Task: estimate the HSE06 result for monoclinic AgBiTe (C2/c, monoclinic).
Answer: calculated band gap 0.44 eV

Task: estimate the BEEF-vdW result for rhombohedral ZnIrF6 (R-3, rhombohedral).
Answer: calculated band gap 0.00 eV

Task: estimate the HSE03 result for YScTe (P4/nmm).
Answer: calculated band gap 0.00 eV

Task: estimate the HSE06+D3 result for triclinic C12H12N2O2 (P-1, triclinic) (at 3 GPa).
Answer: calculated band gap 1.85 eV

Task: estimate the optPBE-vdW result for tetragonal NiCu6Zn (P4/mmm, tetragonal) (+1.5% biaxial strain in the (001) plane).
Answer: calculated band gap 0.00 eV

Q: What does HSE06 give for triclinic Hg2TeS (P1, triclinic) (+3.6% uniaxial strain along [100])?
A: The calculated band gap is 1.36 eV.

Q: What does PBEsol give for monoclinic In2ZnSiO4 (C2/m, monoclinic) (+1.5% biaxial strain in the (001) plane)?
A: The calculated band gap is 0.00 eV.

Q: What does HSE12s give for SrScS2 (R-3m) (on the lattice of CaScS2)?
A: The calculated band gap is 0.00 eV.

Task: estimate the HSE06 result for orthorhombic Hf3Zr2TiAu6 (Cmm2, orthorhombic).
Answer: calculated band gap 0.00 eV

Task: estimate the r2SCAN result for Ru6CuRhAl16 (C2/m).
Answer: calculated band gap 0.00 eV

Q: What does WC give for tetragonal Zr2AuAl (I4/mmm, tetragonal)?
A: The calculated band gap is 0.00 eV.

Task: estimate the SCAN+rVV10 result for TiNiPb (F-43m) (on the lattice of TiPtPb).
Answer: calculated band gap 0.39 eV

Q: What does HSE06 give for orthorhombic In5Zn (Pmma, orthorhombic)?
A: The calculated band gap is 0.00 eV.

Task: estimate the PBEsol result for orthorhombic InGa4P3Sb2 (Imm2, orthorhombic) (+1.6% uniaxial strain along [001]).
Answer: calculated band gap 0.00 eV

Experiment gives Nb3Rh (Pm-3n) a band gap of 0 eV (a metal, no gap).
Task: estimate the HSE06 result for orthorhombic Nb3Rh (Cmcm, orthorhombic).
Answer: calculated band gap 0.00 eV

Q: What does DD-r2SCANH give for monoclinic Pb3Be3S2Se4 (Cm, monoclinic)?
A: The calculated band gap is 1.80 eV.

Task: estimate the PBEsol result for Pb2STe (Fddd) (I41/amd order) (remark: doubtful: it relaxed to a cell whose proportions differ from the given one's by over 8%).
Answer: calculated band gap 0.18 eV

Experimentally, TaRh (phase not stated) has a band gap of 0 eV (a metal, no gap).
Q: What does PBEsol+DMFT give for cubic TaRh (Pm-3m, cubic)?
A: The calculated band gap is 0.00 eV.

Q: What does PBEsol give for tetragonal Zr8FeCoZn2 (I4/mmm, tetragonal)?
A: The calculated band gap is 0.00 eV.

Task: estimate the HSE06 result for orthorhombic EuAg (Pnma, orthorhombic).
Answer: calculated band gap 0.00 eV

Measurements on ZrO2 (phase not stated) find a band gap of 5.6 eV (nominal reported gap).
Q: What does HSE06 give for anatase-type ZrO2?
A: The calculated band gap is 5.59 eV.

Task: estimate the r2SCAN result for hexagonal Pd2Au3CoIn3 (P-62m, hexagonal) (at 5 GPa).
Answer: calculated band gap 0.00 eV

Task: estimate the LAK result for Y3AuZn2Al3 (P-62m).
Answer: calculated band gap 0.00 eV

Task: estimate the HSE06+D3 result for trigonal Ga5Al3TeSe7 (P3m1, trigonal).
Answer: calculated band gap 1.21 eV

Task: estimate the optB88-vdW result for YC (Fm-3m).
Answer: calculated band gap 0.00 eV

Q: What does r2SCAN give for rhombohedral CaLaBiZrO6 (R3, rhombohedral) (on the lattice of SrLaBiZrO6)?
A: The calculated band gap is 3.85 eV.

Q: What does r2SCAN give for cubic Sn3CdS4 (P-43m, cubic)?
A: The calculated band gap is 0.34 eV.

Q: What does HSE06+D3(BJ) give for monoclinic TaPt2S3Se3 (Cm, monoclinic) (+3.6% biaxial strain in the (100) plane)?
A: The calculated band gap is 0.00 eV.

Task: estimate the rSCAN result for rhombohedral In2Li2SrP2 (R-3m, rhombohedral).
Answer: calculated band gap 0.00 eV

Task: estimate the GW (G0W0@PBE) result for AsCl5 (P21/c).
Answer: calculated band gap 3.39 eV

Task: estimate the r2SCAN result for hexagonal La3Pt2AuIn3 (P-62m, hexagonal).
Answer: calculated band gap 0.00 eV

Q: What does HSE06 give for rhombohedral Cs4Ag4Tl4BiSb3 (R3m, rhombohedral)?
A: The calculated band gap is 0.26 eV.